DFT results

C38H22 [P2_1/c, #14], at 1 GPa
functional: DFT (LDA)
remark: doubtful
mean electron effective mass: 2.79 electron masses

CdZn3Se2Te2 [Pmm2]
functional: DFT-r2SCAN
lowest optical phonon at the zone centre (negative if imaginary): 39.85 cm⁻¹

CaPb2O5 [C2/c, #15]
functional: v2-sregTM
mean electron effective mass: 0.23 electron masses

Ga4Al3PAs6 [R3m]
functional: DFT-PBEsol
volume: 22 Å³ per atom

Sn2PtSe6 [C2/m, #12], +2% biaxial strain parallel to (001)
functional: rev-vdW-DF2
density of states within about 0.2 eV of the Fermi level: 0.038 states/eV per atom
energy relative to the unstrained cell: 3.922 meV/atom
mean in-plane stress, positive in tension: 1.270 GPa

Mg2Cu3Si-type Mn2Co3Ge
functional: DFT (LDA)
calculated band gap: 0.0 eV

Ba2MnWO6 [I4/mmm]
functional: DFT-PBEsol
remark: not the ground state
formation energy: -2.6 eV per atom

ZrMnSb [P4/nmm]
functional: r2SCAN+rVV10
remark: doubtful: it includes the strain energy of another functional's geometry
formation energy: -0.3 eV per atom

YZrTaO6 [P-31c]
functional: DFT-r2SCAN
calculated band gap: 4.6 eV

barium stannate [R-3, #148], at 10 GPa
functional: DFT-PBEsol
calculated smallest direct gap: 3.298 eV
observed: BaSnO3 (cubic perovskite, Pm-3m) at ambient pressure: smallest direct gap = 3.1 eV (single crystal, optical transmission)

SFMO [P4/mmm, #123]
functional: DFT-PBEsol
volume: 12 Å³ per atom
observed: Sr2FeMoO6 (I4/mmm): volume = 12.28 Å³/atom (diffraction)

CsTlCd2Sb2 [P-3m1, #164]
functional: DFT-r2SCAN
remark: doubtful: it relaxed to a cell whose proportions differ from the given one's by over 8%
volume: 36 Å³ per atom

niobium arsenide [I4_1md, #109], +3.38% [001]/[110] shear strain
functional: DFT-HSE06
energy relative to the unstrained cell: 4.871 meV/atom
shear stress: 2.947 GPa

lead scandium tantalate [Pmm2, #25]
functional: DFT-PBEsol
formation energy: -2.4 eV per atom

NbPd2Au [R-3m]
functional: OFR2
density of states within about 0.2 eV of the Fermi level: 0.724 states/eV per atom
mean Fermi velocity: 5.355 10⁵ m/s

MgCdC2N4 [R-3m, #166]
functional: PET-OMat-S (machine-learned potential)
remark: without LO-TO splitting
highest zone-center phonon frequency: 2257 cm⁻¹